AgAu (P3m1, trigonal) | PBEsol | resistivity ρ at 300 K 2.6 micro-ohm cm
hexagonal MoP, pressure: 4 GPa | r²SCAN | resistivity ρ at 300 K 10.5 micro-ohm cm
NTi, pressure: 4.5 GPa | PBEsol | resistivity ρ at 300 K 13.2 micro-ohm cm; vs experiment: NTi (fcc, Fm-3m) at ambient pressure: resistivity = 21.7 μΩ cm (293 K)
211 MAX phase AlCTi2 | PBEsol | resistivity ρ at 300 K 11.2 micro-ohm cm; vs experiment: resistivity = 22.6 μΩ cm (298 K, electrical conductivity)
AgW3 (Pm-3m, cubic) | r²SCAN | resistivity ρ at 300 K 12.8 micro-ohm cm
Pt | r²SCAN | resistivity ρ at 300 K 10.5 micro-ohm cm; vs experiment: resistivity = 9.8 μΩ cm (293 K, conductivity)
CuPt (P-6m2, hexagonal), using the AlCu cell parameters | PBEsol | resistivity ρ at 300 K 5.1 micro-ohm cm
ordered MoAs0.5Sb0.5 (P-6m2, hexagonal) | r²SCAN | resistivity ρ at 300 K 20.8 micro-ohm cm
infinite-layer CaCuO2 | PBEsol | resistivity ρ at 300 K 6.3 micro-ohm cm
AuCu3-type Pd3Sc | PBEsol | resistivity ρ at 300 K 11.4 micro-ohm cm
rock-salt CTa, +1.6% equibiaxial strain in (001) | PBEsol | resistivity ρ at 300 K 18.0 micro-ohm cm; vs experiment: unstrained CTa (cubic (A1), Fm-3m): resistivity = 25 μΩ cm
AlCu2Ru (F-43m, cubic) | PBEsol | resistivity ρ at 300 K 8.6 micro-ohm cm
Nb3Sb (Pm-3n), -1.2% uniaxial strain along [001] | PBEsol | resistivity ρ at 300 K 61.9 micro-ohm cm; vs experiment: unstrained Nb3Sb (Pm-3n): resistivity = 72 μΩ cm (single crystal, 300 K, four-probe ac)
NiAs-type ScTe | r²SCAN | resistivity ρ at 300 K 45.1 micro-ohm cm
Ir, +3% (001) biaxial strain, out-of-plane dimension fixed | PBEsol | resistivity ρ at 300 K 6.2 micro-ohm cm; vs experiment: unstrained Ir (fcc, Fm-3m): resistivity = 4.7 μΩ cm (298 K)
AlB2-type B2Nb (P6/mmm, hexagonal), under uniaxial strain of +2% in the [11-20] direction | r²SCAN | resistivity ρ at 300 K 10.0 micro-ohm cm; vs experiment: unstrained B2Nb (P6/mmm): resistivity = 12 μΩ cm (293 K)
CaCu5-type Cu5La | r²SCAN | resistivity ρ at 300 K 23.9 micro-ohm cm
AuCu3-type In3Y (Pm-3m, cubic), -1.5% equibiaxial strain in (001) | PBEsol | resistivity ρ at 300 K 12.0 micro-ohm cm; vs experiment: unstrained In3Y (Pm-3m): resistivity = 8 μΩ cm (single crystal, 295 K, four-wire resistance)
breithauptite (NiSb) (P63/mmc), +3% uniaxial strain along [0001] | PBEsol | resistivity ρ at 300 K 8.6 micro-ohm cm
Ge2TaZr (P4/mmm, tetragonal) | PBEsol | resistivity ρ at 300 K 48.5 micro-ohm cm
IrO2 (P42/mnm, tetragonal), +0.8% equibiaxial strain in (001) | PBEsol | resistivity ρ at 300 K 8.4 micro-ohm cm; vs experiment: unstrained IrO2 (P42/mnm): resistivity = 50 μΩ cm (300 K)
CMo2N2Ta (P3m1, trigonal), using the TaNb2CN2 cell parameters | PBEsol | resistivity ρ at 300 K 35.5 micro-ohm cm
LaSe (Fm-3m, cubic), using the LaS cell parameters | r²SCAN | resistivity ρ at 300 K 15.8 micro-ohm cm; vs experiment: unstrained LaSe (NaCl type, Fm-3m): resistivity = 50 μΩ cm
TiCuAl2 (P4/mmm) | r²SCAN | resistivity ρ at 300 K 16.5 micro-ohm cm